Simulation summary

Calculations on Si4SnGe3 [Pm-3m] with DFT (PBE) yield an E_f of 0.41 eV atom⁻¹. With MACE-MPA-0 (machine-learned potential), we obtain for a two-dimensional (2D) nanosheet of boron nitride (BN) [P-6m2] (1-layer-thick film) (remark: doubtful: it includes the strain energy of another functional's geometry) an E_f of -1.28 eV atom⁻¹. With DFT (PBEsol), we obtain for orthorhombic barium iodide [Pnma] an E_f of -2.04 eV atom⁻¹. Experiment gives it a formation enthalpy of -2.02 eV/atom. Calculations on TaTiC2 [P4/mmm] with revPBE (remark: doubtful: it includes the strain energy of another functional's geometry) yield an E_f of -0.85 eV atom⁻¹. Calculations on zirconium titanate (ZrTiO4) [I-4m2] with DFT (PBE) (remark: doubtful: it includes the strain energy of another functional's geometry) yield an E_f of -3.19 eV atom⁻¹. In experiments on ZrTiO4 (alloy, Pbcn), the formation enthalpy is -2024 kJ/mol (298 K, oxide-melt solution calorimetry). With DFT (PBE), we obtain for M'-type yttrium tantalate an E_f of -3.26 eV atom⁻¹. Experimentally, it has a formation enthalpy of -2067 kJ/mol (M' monoclinic, powder, 298 K, oxide melt solution calorimetry with literature oxide enthalpies). Calculations on RuRhO4 [P21/c] with MACE-MPA-0 (machine-learned potential) yield an E_f of -1.07 eV atom⁻¹. Calculations on a two-dimensional (2D) nanosheet of SnGeS2Se2 [Pm] (1-layer-thick film) with r2SCAN+rVV10 (remark: doubtful: it includes the strain energy of another functional's geometry) yield an E_f of -0.29 eV atom⁻¹. Calculations on a two-dimensional (2D) nanosheet of NbSTe [R3m] (1-layer-thick film) with vdW-DF-C09 (remark: doubtful: it includes the strain energy of another functional's geometry) yield an E_f of -0.71 eV atom⁻¹. With MACE-MPA-0 (machine-learned potential), we obtain for Fe3NiB4 [Pmn21] an E_f of -0.33 eV atom⁻¹. With DFT (PBEsol), we obtain for magnesium tantalate (MgTa2O6) [Amm2] an E_f of -2.73 eV atom⁻¹. Calculations on YSc2AlN4 [P2/m] with vdW-DF-cx yield an E_f of -1.97 eV atom⁻¹.